DFT results

Calculations on vanadium(II) iodide (space group R-3m, No. 166) with r2SCAN+rVV10 yield an energy difference ΔE = E(AFM) − E(FM) with both states in the same structure of -17.8 meV per magnetic atom, a change in E<sub>AFM</sub> − E<sub>FM</sub> per 1% volume expansion of 1.56 meV per magnetic atom, a relative volume excess of the ferromagnetic state over the antiparallel spin state of 1.35 %, a local moment size ratio m<sub>FM</sub>/m<sub>AFM</sub> of 1.02, a proportion of the energy gain from antiparallel spin ordering removed by expanding the cell volume by 1% of 8.8 % and an E_↑↑ − E_↑↓ with the same cell and atomic positions for both spin configurations of 18 meV per magnetic atom.
With DFT-r2SCAN, we obtain for Na<sub>5</sub>LiBi<sub>3</sub> intermetallic (space group C2, No. 5) an energy above the convex hull of competing phases of 11 meV per atom.
Calculations on CrO2H (space group Pa-3) with r2SCAN+rVV10 yield an E<sub>f</sub> of -1.89 eV/atom. Measurements on Cr2O3(H2O) (phase not stated) find a formation enthalpy of -360 kcal/mol (298 K).
Calculations on ZnRbPS<sub>4</sub> (space group I-4, No. 82) with r2SCAN+rVV10 yield a magnetization M of 0.00 μB/atom.
With DFT-r2SCAN, we obtain for TaAcMgRaO<sub>6</sub> (space group P4<sub>2</sub>/mmc, No. 131) a computed E<sub>g</sub> of 4.30 eV.
Calculations on Na<sub>4</sub>FeBi<sub>4</sub>As (sodium iron bismuth arsenide) (space group I4/mmm, No. 139) with DFT-PBE yield a magnetization M of 0.13 μB/atom.
Calculations on YCu<sub>3</sub>O<sub>6</sub>H<sub>6</sub>Cl<sub>3</sub> (space group P-3m1, No. 164) with DFT-r2SCAN yield a largest transfer integral within the frontier d-band manifold of 0.134 eV, a spread in frontier d-orbital energies ε<sub>d</sub> of 0.00 eV, a bandwidth W of the frontier d band of 0.94 eV and a dimensionality of the strong-hopping network of 2.
With harmonic phonons (r2SCAN+U, with PBEsol+U's Born charges), we obtain for Mn<sub>2</sub>O<sub>5</sub>S (space group I4<sub>1</sub>/amd, No. 141) a lowest optical phonon frequency at Γ from r2SCAN+U (negative if imaginary) of 68 cm-1, a highest Γ-point phonon frequency without LO-TO splitting (r2SCAN+U) of 1120 cm-1, a min ω<sub>ph</sub>(q) over cell-doubling q (r2SCAN+U, < 0 if imaginary) of 54 cm-1, a r2SCAN+U most negative phonon frequency (0 if no imaginary modes) of 0 cm-1, a highest lattice vibrational frequency from r2SCAN with a Hubbard U correction of 1200 cm-1 and a centroid of the r2SCAN+U phonon DOS of 424 cm-1.
With r2SCAN+U, we obtain for Co3Sb2O6 (space group P-1) a cell volume per atom of 16.4 Å³ per atom.
Calculations on Cs<sub>2</sub>KTlF<sub>6</sub> (cesium potassium thallium fluoride) (space group Fm-3m, No. 225) with DFT-HSE06 yield a computed E<sub>g</sub> of 5.88 eV.
With r2SCAN+U+rVV10, we obtain for ZnMnBr<sub>4</sub> (zinc manganese bromide) (space group R-3m, No. 166) a volumetric mass density of 4.70 g/cm3 and an energy above the convex hull of competing phases of 25 meV per atom.
Calculations on RuRbOF<sub>4</sub> (space group P4/mmm, No. 123) with DFT-r2SCAN yield a cell volume per atom of 17.5 Å³ per atom.
With DFT-HSE06, we obtain for Si<sub>5</sub>As<sub>2</sub>P<sub>2</sub>H<sub>8</sub> (space group C2, No. 5) a computed E<sub>g</sub> of 1.94 eV.
Calculations on ErSF (space group P4/nmm, No. 129) with DFT-HSE06 (remark: 4f levels left out) yield a computed E<sub>g</sub>^dir of 2.14 eV.
With r2SCAN+rVV10, we obtain for arsenic (space group R3m, No. 160) a cell volume per atom of 22.7 Å³ per atom. Experimentally, As (R-3m) has a volume of 21.53 Å³/atom (diffraction).
Calculations on NaOsSn<sub>4</sub> intermetallic (space group I4/mcm, No. 140) with DFT-r2SCAN yield a volumetric mass density of 8.39 g/cm3, a cohesive energy of 3.70 eV/atom and a Fermi-level density of states of 0.38 per eV per atom.
With DFT-PBE, we obtain for EuIr4Si3 (space group P4/mmm) a computed E<sub>g</sub> of 0.00 eV.
Calculations on Tl<sub>4</sub>Ba<sub>3</sub>V<sub>4</sub>O<sub>15</sub> (thallium barium vanadium oxide) (space group R-3m, No. 166) with r2SCAN+U yield an E<sub>f</sub> of -2.43 eV/atom.
Calculations on BeTi<sub>2</sub>N<sub>3</sub> (beryllium titanium nitride) (space group P2/m, No. 10) with r2SCAN+rVV10 yield an E<sub>f</sub> of -1.64 eV/atom.
Calculations on YAcF6 (space group P21/m) with r2SCAN+rVV10 yield an E<sub>f</sub> of -4.55 eV/atom.
Calculations on KFe<sub>3</sub>O<sub>6</sub>·2H<sub>2</sub>O (space group P1, No. 1) with r2SCAN+U yield a cell volume per atom of 10.2 Å³ per atom.
Calculations on KScSe<sub>2</sub> (potassium scandium selenide) (space group R-3m, No. 166) with DFT-r2SCAN yield a computed E<sub>g</sub> of 1.75 eV.
Calculations on K<sub>2</sub>HgTe<sub>2</sub> (potassium mercury telluride) (space group Ibam, No. 72) with DFT-r2SCAN yield a computed E<sub>g</sub>^dir of 1.57 eV.
With DFT-r2SCAN, we obtain for CeMoSi (cerium molybdenum silicide) (space group Pmmn, No. 59) a largest atomic magnetic moment of 1.02 μ_B, a μ<sub>0M</sub> of 0.26 T, a magnitude of the spin polarization at the Fermi level of 49 % and a magnetic energy difference ΔE = E<sub>other</sub> − E<sub>FM</sub> (lowest-energy other order) of 10 meV per magnetic atom.